LaAu2InO4 (C2/m) / r²SCAN+rVV10 / theoretical E_g (direct): 1.768 eV
orthorhombic cesium lead bromide, -1% biaxial strain in the (010) plane / HSE06@PBE / theoretical E_g (direct): 3.760 eV
orthorhombic CaO6PbTi2 (Amm2) / DFT-PBEsol / theoretical E_g (direct): 2.630 eV
tetragonal CdPb4Se5 (I4/mmm), -1% biaxial strain in the (110) plane / DFT (r2SCAN) / theoretical E_g (direct): 0.883 eV
spinel cadmium indate, at 12 GPa / DD-r²SCANH / theoretical E_g (direct): 3.659 eV
Cu2HgSiS2TeSe (P1), -3% biaxial strain in the (001) plane / hybrid DFT (HSE06) / theoretical E_g (direct): 1.444 eV / directional harmonic mean hole mass ⟨1/m_h*⟩⁻¹: 0.611 mₑ / E_strain: 9.661 meV per atom / half-trace of the in-plane stress tensor (compression negative): -2.342 GPa
N (P63/mmc), at 1 GPa / DD-PBE0 / theoretical E_g (direct): 13.64 eV / median optical excitation energy: 18.86 eV; vs lab value: N2 (Pa-3): optical gap = 8.5 eV (film, 6 K, VUV absorption)
trigonal Mg4O8SiSn (P3m1), +1% uniaxial strain along [1-100] / HSE03 / theoretical E_g (direct): 4.499 eV